Compound  Space group  Theory  Remark  Theoretical energy gap [eV]  observed
dysprosium technetium oxide (Dy5Tc2O12)  C2/m, monoclinic  r2SCAN meta-GGA  4f levels left out  0.2  -
Cd2Ge2K2O7  P-31m, trigonal  HSE06 hybrid DFT  -  3.7  -
CsYGeCl6  P312  HSE06 hybrid DFT  -  5.0  -
tin oxide (SnO)  Pbcm, orthorhombic  HSE06 hybrid DFT  -  2.3  SnO (P4/nmm): band gap 0.7 eV
potassium copper niobium selenide (K3Cu3Nb2Se8)  C2/c, monoclinic  r²SCAN+rVV10  -  1.8  -
α-O5V2  -  GW (G0W0@r²SCAN)  -  3.4  optical gap 2.47 eV (orthorhombic alpha-O5V2, powder, UV-Vis absorption)
Ca2Ni7GaP3  I-4m2  r2SCAN meta-GGA  -  0.0  -
GaOSTl  Pca21, orthorhombic  r²SCAN+rVV10  -  1.7  -